Ti2Nb3N5 in I4/mmm, #139 by DFT-PBEsol => mass density 7.337 g/cm^3, mean nearest-neighbor separation 2.129 angstrom, lattice constant a 3.053 angstrom, c 21.58 angstrom, mean distance between the niobium site and the 6 closest atoms 2.175 angstrom
CdZnSn2Sb4 in Aem2 by MACE-MPA-0 (machine-learned potential) => compression modulus 39 GPa
Cs2S3 in Cmc21, #36 by DFT-r2SCAN => volume 35.1 Å^3/atom; vs experiment: volume 34.21 Å³/atom (diffraction)
wurtzite SnC in P63mc by PET-MAD-S 1.6 (machine-learned potential) => volume 16.1 Å^3/atom
Ta4CN3 in Pm-3m, #221 by SevenNet-l3i5 (machine-learned potential) => speed of sound (longitudinal, polycrystalline) 5.505 km s⁻¹, transverse acoustic velocity vT in polycrystalline form 2.306 km s⁻¹, ΘD (elastic) 350.6 K
Cu2GaAlO4 in P-3m1 by DFT-r2SCAN => single-crystal elastic constant C33 557.0 GPa, single-crystal elastic constant C44 36.85 GPa
SnCdLa2 in Amm2, #38 by DFT-PBE => heat of formation -0.55 eV/atom
ReV2NbZr2 in C2/m, #12, -3% biaxial strain in the (010) plane by PET-MAD-S 1.6 (machine-learned potential) => ΔE vs. the undeformed cell 27.65 meV atom⁻¹, average in-plane normal stress (+ tensile, − compressive) -8.732 GPa